Computed values

H<sub>6</sub>N<sub>3</sub>OP (No. 14) was studied in HSE06 hybrid DFT, where its computed bandgap energy equals 6.53 eV.
Within HSE06 hybrid DFT, KGaThBr6 (P-31c) is found to have a computed bandgap energy of 4.50 eV.
Ga2SiF6 (Pnnm) was studied in HSE06 hybrid DFT, where its computed bandgap energy equals 4.96 eV.
Within r2SCAN meta-GGA, DyS2 (P4/nmm) (remark: 4f levels left out) is found to have a computed bandgap energy of 0.00 eV.
Within HSE06 hybrid DFT, AgCl<sub>5</sub>Se (No. 15) is found to have a computed bandgap energy of 2.60 eV.
FI<sub>2</sub>U (No. 160) was studied in HSE06 hybrid DFT, where its computed bandgap energy equals 1.88 eV.
Within HSE06 hybrid DFT, CaCl<sub>6</sub>MnRb (No. 5) is found to have a computed bandgap energy of 1.94 eV.
B<sub>2</sub>CuRh<sub>5</sub>Y<sub>2</sub> (No. 127) was studied in r2SCAN meta-GGA, where its computed bandgap energy equals 0.00 eV.
hexagonal elpasolite AlCs<sub>2</sub>F<sub>6</sub>Na (No. 166) was studied in HSE06 hybrid DFT, where its computed bandgap energy equals 9.20 eV.
I<sub>4</sub>MgMn (No. 12) was studied in r2SCAN+U+rVV10, where its computed bandgap energy equals 3.12 eV.
Within HSE06 hybrid DFT, Ag<sub>2</sub>CdGeSe<sub>2</sub>Te<sub>2</sub> (No. 42) is found to have a computed bandgap energy of 0.48 eV.
Within HSE06 hybrid DFT, C<sub>2</sub>H<sub>4</sub>NaO<sub>6</sub>P (No. 13) is found to have a computed bandgap energy of 6.96 eV.
AgS<sub>5</sub>Sb<sub>3</sub> (No. 12) was studied in HSE06 hybrid DFT, where its computed bandgap energy equals 0.68 eV.
Within r2SCAN meta-GGA, GeHfLi<sub>4</sub>O<sub>6</sub> (No. 5) is found to have a computed bandgap energy of 4.77 eV.
Within HSE06 hybrid DFT, brannerite O<sub>6</sub>Ti<sub>2</sub>U is found to have a computed bandgap energy of 2.21 eV.
AgBaS<sub>5</sub> (No. 15) was studied in HSE06 hybrid DFT, where its computed bandgap energy equals 0.00 eV.
KCu3Se2 (C2/m) was studied in HSE06 hybrid DFT, where its computed bandgap energy equals 1.04 eV.
Within r2SCAN meta-GGA, AgBRh<sub>2</sub> (No. 166) is found to have a computed bandgap energy of 0.00 eV.
SrGeWO6 (P312) was studied in HSE06 hybrid DFT, where its computed bandgap energy equals 4.05 eV.
Within HSE06 hybrid DFT, InSe<sub>2</sub>V (No. 8) is found to have a computed bandgap energy of 0.41 eV.
Within HSE06 hybrid DFT, CaO<sub>11</sub>Ti<sub>5</sub> (No. 62) is found to have a computed bandgap energy of 4.17 eV.
When Mg0.25Zn0.75O (alloy, wurtzite, P63mc) is measured, the band gap is 3.8 eV (film, 300 K, optical absorption). ordered Mg<sub>0.25</sub>Zn<sub>0.75</sub>O (No. 31) was studied in GW (G0W0@r2SCAN), where its computed bandgap energy equals 3.83 eV.
CeCs<sub>4</sub>F<sub>12</sub>Na<sub>3</sub> (No. 229) was studied in HSE06 hybrid DFT, where its computed bandgap energy equals 0.00 eV.
Within HSE06 hybrid DFT, C<sub>10</sub>H<sub>14</sub>MnN<sub>8</sub>O<sub>2</sub> (No. 2) is found to have a computed bandgap energy of 5.23 eV.